We ran PBE+U on Cr2CdB2O7 (Pmn2_1, orthorhombic) and found that its net spin moment is 0.5 μB/atom.

When Al2CuAg (P-3m1, trigonal) is calculated with PBE, the lowest zone-center optical phonon frequency (negative if imaginary) is 108.9 cm-1.

We ran r²SCAN+D4 on InBP2 (P-4m2) (remark: doubtful: the gap is so narrow that the bands may be crossed or inverted) and found that its computed minimum direct energy gap is 0.043 eV.

When InHg2AgY4 (R-3m, rhombohedral) is calculated with PET-OMat-S (machine-learned potential), the mean atomic volume is 26 Å^3/atom.

When manganese disulfide (MnS2) (Fd-3m, cubic) is calculated with WC, the net spin moment is 0.9 μB/atom.

We ran r²SCAN on Al3Ga2ScN6 (Cm, monoclinic) and found that its m_e* is 0.29 m₀.

When Ga2Pt2Y (I4/mmm, tetragonal) ((110) plane strained biaxially by -1.5%) is calculated with optB88-vdW, the DOS within ~0.2 eV of E_F is 0.541 states/eV per atom.

We ran PBE on InCuO (Cmme) (remark: doubtful) and found that its DOS within ~0.2 eV of E_F is 0.080 states/eV per atom.

We ran PBE on Ti7ZrN4 (Amm2, orthorhombic) (-3% strain applied along the [001] axis) and found that its mean atomic volume is 13 Å^3/atom.

We ran PBE on Sn2ScCuO6 (R3, rhombohedral) (at the lattice parameters of CuAlSn2O6) and found that its average nearest-neighbor distance is 2.014 Å and its avg. NN distance at the Sc site (6 neighbors) is 2.099 Å.

When Cu4Pt (Immm, orthorhombic) ((001) plane strained biaxially by +0.8%) is calculated with MACE-MPA-0 (machine-learned potential), the mean atomic volume is 13 Å^3/atom.

We ran mBJ on Ca2NiWO6 (I4/m) and found that its net spin moment is 0.2 μB/atom.

We ran PBE on Sn2Al2MnRe (P-4m2, tetragonal) (remark: doubtful: it includes the strain energy of another functional's geometry) and found that its ΔE_f is 0.0 eV atom⁻¹.

When Ge4SSe3 (Pm) (+1% biaxial strain in the (001) plane, other dimensions held) is calculated with vdW-DF-cx, the computed minimum direct energy gap is 1.029 eV.

When CuPt-ordered AlGaAs2 is calculated with PBE, the transverse sound velocity v_t of the polycrystalline aggregate is 3.047 km s⁻¹ and the θ_D^el is 350.4 K.

We ran PBE+U on a two-dimensional structure of CoCr3S4Br4 (+2.4% uniaxial strain along the shortest lattice vector) and found that its net spin moment is 0.9 μB/atom.

When WSO6 (P42_12, tetragonal) is calculated with PBE (remark: doubtful: it includes the strain energy of another functional's geometry), the ΔE_f is -1.1 eV atom⁻¹.

We ran r²SCAN on CuPt-ordered GaInP2 (remark: without LO-TO splitting) and found that its maximum zone-center phonon frequency (no LO-TO splitting) is 358 cm-1. Experiment gives GaInP2 (alloy, F-43m) a highest zone-centre phonon of 372 cm⁻¹ (infrared transmission).

When Ag3KSe2 (C2/m, monoclinic) is calculated with PBEsol, the a-axis length is 16.28 Å, the b-axis lattice constant is 4.297 Å, the unit-cell edge length c is 8.717 Å, the D_calc is 6.245 g/cm3, the average nearest-neighbor distance is 2.725 Å and the conventional-cell β is 114.8 °. Measurements on it find a = 16.61, b = 4.384, c = 8.759 Å (crystal structure determination, on the paper's own axes).

When WZ indium arsenide ((0001) plane strained biaxially by +2%) is calculated with PBEsol, the strain perpendicular to the (0001) plane is -1.142 %.

We ran PET-OMat-S (machine-learned potential) on Ti2SnHfO8 (P2, monoclinic) and found that its lowest zone-center optical phonon frequency (negative if imaginary) is 107.1 cm-1.

We ran PW91 on SnMgSSe (R3m, rhombohedral) and found that its computed minimum direct energy gap is 0.671 eV.

We ran PBE on AlGaNAs (Pmm2, orthorhombic) and found that its DOS within ~0.2 eV of E_F is 0.150 states/eV per atom and its mean magnitude of the group velocity on the Fermi surface is 4.506 10⁵ m/s.

We ran MACE-MPA-0 (machine-learned potential) on Sn4ZnCdO10 (Amm2, orthorhombic) and found that its mean atomic volume is 14 Å^3/atom.

When rock-salt lithium bromide (+3.6% shear, axes [001] and [110]) is calculated with PBE, the static k value is 18. In the lab, unstrained LiBr (NaCl type, Fm-3m) shows a static permittivity of 13.2 (infrared reflectivity oscillator fit).

We ran optB88-vdW on Ba2SnTiO6 (P4/mmm) (+4.5% shear strain between [100] and [001]) and found that its m_e* is 0.37 m₀.

We ran PBE on Mo3Ta3C4 (P3m1, trigonal) ((0001) plane strained biaxially by -0.8%) and found that its a-axis length is 3.092 Å, its unit-cell edge length c is 29.58 Å, its D_calc is 11.92 g/cm3, its average nearest-neighbor distance is 2.155 Å, its smallest first-neighbour distance of carbon is 2.065 Å and its maximum distance from C to its first-shell neighbors is 2.243 Å.

We ran HSE06@PBE on cubic thallium iodide (Pm-3m, cubic) and found that its computed minimum direct energy gap is 2.353 eV. When TlI (Cmcm) is measured, the band gap is 2.8 eV.

We ran PBE on a two-dimensional structure of Cu2Sb2Se5 (strained +2% along both in-plane axes) and found that its DOS within ~0.2 eV of E_F is 0.690 states/eV per atom, its strain energy E_s is 4.826 meV/atom and its average in-plane stress (tensile positive) is 2.749 N/m.

When rutile-type cobalt(II) fluoride is calculated with PBEsol, the a-axis length is 4.639 Å, the unit-cell edge length c is 3.156 Å, the D_calc is 4.740 g/cm3 and the average nearest-neighbor distance is 1.986 Å. In the lab, it shows a = 4.71, c = 3.169 Å (tetragonal) and a density of 4.46 g/cm³ (tetragonal).

We ran MACE-MPA-0 (machine-learned potential) on Ga2NP (P3m1, trigonal) and found that its mean atomic volume is 16 Å^3/atom.

We ran PBEsol on a two-dimensional structure of SnSb2Te4 and found that its conduction band minimum below the vacuum level is 4.3 eV.